Formula & Symmetry & System & lab value & Theory & Calculated band gap E_g [eV] \\
\hline
SZn & - & slab cut parallel to the (110) plane, about 10 Å thick, with Se for the outermost S & - & HSE06+D3(BJ) & 3.25 \\
ferroelectric LiTaO3 & R3c & (11-20) surface, 7.7 Å film & bulk LiTaO3 (R3c): band gap 4.8 eV (powder, UV-vis diffuse reflectance) & PBE0@PBE & 5.63 \\
Al₂Li₃ & - & slab cut parallel to the (101̄1) plane, about 11 Å thick ({411} on the underlying cubic axes), with Zn for the outermost Li & - & PBE+D3 & 0.00 \\
YSc2InN4 & I4/mmm & (100) surface, 7.0 Å film & - & HSEsol & 1.93 \\
AlAs₂Br₂Nb & Pm & - & - & HSE06@PBE & 0.74 \\
HfSSe & P3m1 & - & - & DFT-PBE & 0.62 \\
cubic diamond (C) & - & - & band gap 5.5 eV (diamond, bulk) & HSE06@PBE & 5.26 \\
CN₂Ta₃ (010) surface & Ama2 & 9.1 Å film & - & DFT-PBEsol & 0.00 \\